| Compound | Symmetry | System | Theory | Remark | Result | expt. |
|---|---|---|---|---|---|---|
| Pd9InSb2 | P-3m1 | +2.25% shear strain between [0001] and [1-100] | r²SCAN | without LO-TO splitting | top zone-centre optical mode 198 cm^-1 | - |
| AgCa2O4Sc | #123 | - | TASK | doubtful | harmonic average of the effective mass of holes over crystal directions 1.073 m0 | - |
| AlBaN3Si | #4 | - | HSE | without LO-TO splitting | top zone-centre optical mode 952 cm^-1 | - |
| ordered Hg0.25Cd0.75Se0.25Te0.75 | #156 | - | HSE | - | computed band gap 0.7 eV | - |
| Sr2Sc3InO8 | Cm | +2.25% biaxial strain in the (100) plane | SevenNet-0 (machine-learned potential) | - | volume per atom 13 Å^3/atom | - |
| CaNb2O6 | #12 | -0.5% equibiaxial strain in (001) | r²SCAN | - | computed min. direct gap 4.210 eV | - |
| Cd2SnO4 | Pbam | -1.2% biaxial strain in the (100) plane | GW (G₀W₀@r2SCAN) | - | computed band gap 1.8 eV | - |
| BeCd2Se5Zn2 | #44 | - | PET-MAD-S 1.6 (machine-learned potential) | - | formation energy -0.8 eV/atom | - |
| LaBiRuAlO6 | R3 | at 6 GPa | GGA-PBEsol | without LO-TO splitting | top zone-centre optical mode 739 cm^-1 | - |
| C2N2TiV3 | #139 | using the TiNb3C2N2 cell parameters | GGA-PBEsol | - | average DOS within approximately ±0.2 eV of the Fermi level 0.783 states/eV per atom | - |
| Rh2AgSn | Fm-3m | - | HSE | without LO-TO splitting | top zone-centre optical mode 202 cm^-1 | - |
| hcp Ca | - | - | SCAN | - | computed band gap 0.0 eV | Ca (Fm-3m): band gap 0 eV (a metal, no gap) |
| Rb2LiRhBr6 | P-3m1 | +2% uniaxial strain along [11-20] | TASK | - | computed band gap 1.9 eV | - |
| Se2TlY | #194 | +1% equibiaxial strain in (0001) | GGA-PBEsol | - | static dielectric constant κ 22 | - |
| In3N2PY6 | #12 | - | HSE12s | - | volume per atom 23 Å^3/atom | - |
| HfN3NbZr | #156 | -2.25% equibiaxial strain in (0001) | r²SCAN | - | computed band gap 0.0 eV | - |